We ran WC on zinc-blende SiGe (No. 216) (uniaxial ε_[110] = +2.25%, ε⊥ = 0) (remark: without LO-TO splitting) and found that its highest optical phonon frequency at Γ is 404 cm-1. As measured, Si0.5Ge0.5 (diamond-type random alloy, Fd-3m) has a highest zone-centre phonon of 490 cm⁻¹ (film, 300 K, Raman scattering).

When NbCo3S4 (P-43m) is calculated with DFT (r2SCAN) (remark: not the ground state; doubtful: the cells may be in different spin or electronic states, so their differences needn't come from the stated change; without LO-TO splitting), the highest optical phonon frequency at Γ is 452 cm-1.